AlZn₂Y₂ (P4/mbm, tetragonal), (100) face, d_slab = 10.4 Å by GGA-PBEsol → surface energy 1.34 J/m²
PdIrBaO₆ (P312, trigonal), (112̄0) face, d_slab = 5.2 Å by r²SCAN (remark: doubtful) → electron affinity 5.89 eV
Cr₂ScTe₄ (C2/m, monoclinic) by rev-vdW-DF2 → density of states within about 0.2 eV of the Fermi level 0.560 states/eV per atom, spin polarisation near the Fermi level 42.57 %, largest spin moment on one atom 3.149 μB
CoI₃ (C2/m, monoclinic), two-dimensional (2D) nanosheet, 1 ML by rVV10 → electron affinity 4.73 eV
Ta₅Ti₂ (I4/mmm, tetragonal), (100) face, d_slab = 4.9 Å by EAM (force field) → surface energy 2.07 J/m²
ErAuSn (P63mc) by GGA-PBEsol → volume 22.9 Å³ per atom; vs measured: ErAuSn (F-43m): volume 24.02 Å³/atom (diffraction)
Pt₄MgCa₂Si₃ (P4̄m2, tetragonal), In substitutional on Si (In_{Si}) (4-fold site), 1 in every 12 substituted by SG4 → density of states within about 0.4 eV of the Fermi level 0.487 states/eV per atom
chromium disulfide (R3m, rhombohedral), neutral Cr monovacancy (V_{Cr}), 48-site supercell by TM (remark: doubtful) → net spin moment of the cell 4.001 μB, largest spin moment on one atom 1.014 μB
Al₃Pd₅ (P6₃/mcm, hexagonal), neutral Pd monovacancy (V_{Pd}) (15-fold site), 32-atom simulation cell, Al-rich chemical potentials by GGA-PBEsol → formation energy 0.42 eV
ordered In₀.₂Al₀.₈As₀.₆Sb₀.₄ (Imm2, orthorhombic), (010) face, d_slab = 4.2 Å by GGA-PBEsol → electron affinity 3.85 eV
TaCuAgLiTe₄ (P222, orthorhombic) by GGA-PBEsol (remark: doubtful) → static dielectric constant 7.6
Cu₃Na₂KP₂ (R3̄m, rhombohedral), Mg substitutional on Na (Mg_{Na}), 1 in every 8 substituted by GGA-PBEsol → substitution energy 0.54 eV
SrNb6Sn6 (P6/mmm), neutral Sr-on-Sn antisite (site 3 of 3), 26-atom cell by rSCAN → density of states within about 0.4 eV of the Fermi level 0.536 states/eV per atom
zirconium disulfide (R3̄m, rhombohedral), two-dimensional (2D) nanosheet, N = 2 layers by SevenNet-l3i5+D3(BJ) (machine-learned potential) → cleavage energy 0.39 J/m²
Nb₂Li₆O₇ (P1̄, triclinic), P substitutional on O (P_{O}) (site 3 of 4), doped with 3.57% phosphorus by HSE → calculated gap between filled and empty levels 0.000 eV
1T-ZrTe2 (P-3m1), Ca substituting for Zr, 1 in 9 by rVV10 → substitution energy 0.15 eV